First-principles data

1. triclinic Rb2NbVO2I8 (P-1): HSE06+D3(BJ) highest spin moment of any atom 1.131 μ_B
2. monoclinic Eu2GeSe4 (P21): HSE highest spin moment of any atom 6.946 μ_B; vs lab value: ordered moment 6.92 μB (for Eu, 2.2 K, saturation magnetisation at 5.5 T)
3. orthorhombic Zn2MnPN4 (Fmm2): GGA-PBEsol highest spin moment of any atom 3.186 μ_B
4. Ba6Os2N6O (R-3): HSE03 highest spin moment of any atom 0.487 μ_B
5. β-Y2Si2O7 (C2/m), Mo substituting for Y, 1 in 6: r²SCAN (remark: doubtful: two programs disagree under PBEsol) highest spin moment of any atom 1.993 μ_B
6. monoclinic MgV2Cl6 (magnesium vanadium chloride) (C2/m): SCAN+rVV10 (remark: not the ground state) highest spin moment of any atom 2.654 μ_B
7. V2SiO5 (I41/amd): TASK highest spin moment of any atom 2.033 μ_B
8. rhombohedral ordered Rb0.8K0.2H (R-3m), point defect Ba_Rb (site 2 of 2), 1/12 substitution: AM05 highest spin moment of any atom 0.053 μ_B
9. tetragonal K2MnI5 (potassium manganese iodide) (I4mm), (100) surface, 8.3 Å thick: HSE highest spin moment of any atom 4.328 μ_B
10. gamma-InSe (R3m), Ni substituting for In (site 2 of 2), 1 in 14: PBEsol+SOC highest spin moment of any atom 0.627 μ_B, maximum absolute local orbital moment 0.171 μ_B
11. monoclinic CoC4N2H8O4 (C2/m), freestanding sheet, 2-layer stack: HISS highest spin moment of any atom 2.721 μ_B
12. tetragonal HgCoC4N4Se4 (I-4): BLYP+U highest spin moment of any atom 2.724 μ_B
13. LaBSiO5 stillwellite (P31), point defect Cu_i⁰, 24-atom simulation cell: GGA-PBEsol (remark: doubtful: the result may have an error that comes from the set-up or the analysis) highest spin moment of any atom 0.105 μ_B
14. monoclinic Cs4RhO4 (cesium rhodium oxide) (C2/m): DFT-LDA highest spin moment of any atom 1.446 μ_B
15. V3PO7, (11-20)-oriented film, with a thickness of about 8 Å, orientation given in the ordered crystal's own axes: HISS highest spin moment of any atom 1.638 μ_B
16. orthorhombic ZnVO3 (zinc vanadium oxide) (Cmcm): PBEsol+SOC highest spin moment of any atom 0.992 μ_B, maximum absolute local orbital moment 0.024 μ_B
17. triclinic Ag2PdCoF6 (silver palladium cobalt fluoride) (P-1), (110) surface, 6.4 Å thick: HSEsol highest spin moment of any atom 3.215 μ_B
18. stillwellite-type SrBPO5, point defect H_i⁰, 24-atom simulation cell: MS2 (remark: doubtful: differences from other cells or methods may come from unequal k-meshes, smearings or other settings) highest spin moment of any atom 0.361 μ_B
19. Ruddlesden-Popper Sr3Fe2O6 (I4/mmm), (101) surface, 7.5 Å film: r2SCAN+rVV10 (remark: not the ground state) highest spin moment of any atom 3.850 μ_B
20. Ca2NiTe4O10Cl2 (P-1): GGA-PBEsol highest spin moment of any atom 1.493 μ_B
21. BaMoF6 (R-3m), (11-20) surface, 7.5 Å film: r2SCAN+D3(BJ)-ATM highest spin moment of any atom 1.224 μ_B
22. tetragonal Na4NpO5 (sodium neptunium oxide) (I4/m): HISS highest spin moment of any atom 0.961 μ_B
23. hexagonal CoO (cobalt oxide) (P63mc), (10-10) surface, 4.7 Å thick: r²SCAN (remark: not the ground state) highest spin moment of any atom 2.433 μ_B
24. tetragonal LiFeCl4 (lithium iron chloride) (I-4), (100) surface, 8.4 Å thick: DFT-LDA highest spin moment of any atom 3.740 μ_B